Calculated properties

| Crystal | Symmetry | Case | Theory | Remark | Result | experimental value |
|---|---|---|---|---|---|---|
| YS | P4mm | - | r²SCAN+rVV10 | - | net magnetic moment 0.00 μB per atom | - |
| CaNi<sub>8</sub>Zn<sub>14</sub> | C2/m | - | DFT-r2SCAN | - | calculated band gap 0.00 eV | - |
| LaAgPb<sub>2</sub> (111) surface | P4/mmm | - | DFT-r2SCAN | - | work function 3.53 eV | - |
| Zn6As3Br2Cl | Pbam | - | r²SCAN+rVV10 | - | shear modulus 18 GPa; Young's modulus 47 GPa | - |
| BeSiN<sub>2</sub> | Pmc2<sub>1</sub> | - | r²SCAN, without spin-orbit coupling, over all directions | - | mean electron effective mass 0.48 electron masses | - |
| NaBiS<sub>2</sub> | I4<sub>1</sub>/amd | neutral Bi vacancy, under bismuth-rich conditions | DFT-r2SCAN | - | formation energy 3.11 eV | - |
| Ca<sub>7</sub>MgZn<sub>8</sub>O<sub>16</sub> (1-10) surface | P1 | - | DFT-r2SCAN | - | surface energy 1.17 J/m² | - |
| Ba<sub>20</sub>O<sub>19</sub>(O<sub>2</sub>) | I4/m | - | DFT-r2SCAN | - | shear modulus 37 GPa; Young's modulus 94 GPa | - |
| Ba<sub>2</sub>SrMgTa<sub>2</sub>O<sub>9</sub> (10-14) surface | P6<sub>3</sub>/mmc | - | DFT-r2SCAN | - | surface energy 1.05 J/m² | - |
| Nd3Mn4Sn4 | Immm | - | DFT-r2SCAN | - | bulk modulus 70 GPa | - |
| Y<sub>8</sub>Ru<sub>3</sub>Pd<sub>21</sub> | Fm-3m | interstitial B atom | DFT-r2SCAN | - | binding energy of one added B atom 2.36 eV; volume that one added B atom takes up 0.1 Å³; change of the cell's net moment with one B atom added 2.57 μB | - |
| CaLu<sub>2</sub>HfSe<sub>6</sub> | C2 | - | DFT-r2SCAN | - | shear modulus 29 GPa; Young's modulus 71 GPa | - |
| CsRh<sub>3</sub>O<sub>6</sub> | P4<sub>1</sub> | - | DFT-r2SCAN | - | density 5.89 g/cm³; energy above competing phases 34 meV/atom; cohesive energy 4.50 eV/atom; states at Fermi level 0.17 per eV per atom | - |
| ScTiCo<sub>2</sub>Si<sub>2</sub> (001) surface | P2<sub>1</sub>/m | - | RPBE | on (001), next to Co and Sc | barrier to splitting gaseous N2 in RPBE 0.05 eV | - |
| Co2P2O7 | P21/c | - | r²SCAN+U | - | volume 10.8 Å³ per atom | volume = 10.95 Å³/atom (diffraction) |
| NaNbO<sub>3</sub> | P2<sub>1</sub>2<sub>1</sub>2<sub>1</sub> | - | HSE06+D3 | - | calculated band gap 3.79 eV | NaNbO3 (Pbcm): band gap = 3.4 eV (approximate typical value) |